DFT results

Calculations on As2OS2 (P1) with rVV10 yield a bulk modulus of 20 GPa.
With HSE03, we obtain for a (001)-oriented AuLa2 surface (Pnma) (4.7 Å slab) (remark: doubtful: it includes the strain energy of another functional's geometry) a surface energy of 0.72 J/m2.
With AM05, we obtain for a (010)-oriented Cs2Ge3Te5 surface (C2/m) (8.7 Å slab) (remark: doubtful: it includes the strain energy of another functional's geometry) a surface energy of 0.20 J/m2.
With HSE06 hybrid DFT, we obtain for the (001) surface of Ta11Ru (Immm) (6.9 Å film) a work function of 4.92 eV.
Calculations on a Bi substitutional on Sb in AgLaSb (P63/mmc) (1 out of 12) with HSE06 hybrid DFT (remark: doubtful: it includes the strain energy of another functional's geometry) yield a substitution energy of 0.48 eV.
With r²SCAN+D3(BJ), we obtain for an Y substitutional on Ba (site 1 of 2) in ZnBa2O3 (C2/c) (1 out of 8) a net spin moment of the cell of 0.938 μB and a largest spin moment on one atom of 0.045 μB.
Calculations on a neutral S vacancy defect (site 1 of 3) in Cd3Mg2S3Te2 (Cm) (30-atom supercell, elemental reference states) with vdW-DF3-opt2 (remark: doubtful: it includes the strain energy of another functional's geometry) yield a defect formation energy of 4.38 eV.
With r²SCAN+rVV10, we obtain for a (010)-oriented Ni3W4 surface (Cm) (6.6 Å slab) (remark: doubtful: it includes the strain energy of another functional's geometry) a surface energy of 3.24 J/m2.
Calculations on the (100) surface of Ga3Al2N2P3 (I-4m2) (7.2 Å film) with r²SCAN+D3(BJ) yield an ionization energy of 4.96 eV.
Calculations on wurtzite BP with MS1 yield a volume of 11.7 Å³/atom. Measurements on BP (F-43m) find a volume of 11.77 Å³/atom (diffraction).
Calculations on In3AlN4 (Amm2) with r2SCAN meta-GGA yield a shear modulus (Hill average) of 57.58 GPa, a Young's modulus (Hill average) of 152.2 GPa, an energy of mixing from AlN and InN in the P42/mnm structure of 63.90 meV/atom, a Poisson's ratio (Hill average) of 0.321, a Vickers hardness (empirical estimate) of 8.694 GPa and a longitudinal speed of sound in a polycrystal of 6.039 km/s.
Calculations on a sheet of PbFAt (P4/nmm) (1 layer) with MGGAC yield an electron affinity of 4.05 eV.
With optB88-vdW, we obtain for neutral In on the P site (site 4 of 4) in In6NP4As (P3m1) (36-atom supercell, elemental reference states) (remark: doubtful: it includes the strain energy of another functional's geometry) a defect formation energy of 2.44 eV.
Calculations on In2ZnS4 (P-42m) with DFT-LDA yield a volume of 22.4 Å³/atom. Experimentally, In2ZnS4 (R3m) has a volume of 22.65 Å³/atom (diffraction).
Calculations on a (0001)-oriented IrFe3 surface (R-3m) (3.4 Å slab) with r2SCAN meta-GGA yield a density of states within about 0.2 eV of the Fermi level of 0.778 states/eV per atom, a spin polarisation near the Fermi level of -37.46 % and a largest spin moment on one atom of 3.151 μB.
With GGA-PBEsol, we obtain for RhIr2Mg6 (P-3m1) a density of states within about 0.2 eV of the Fermi level of 0.322 states/eV per atom.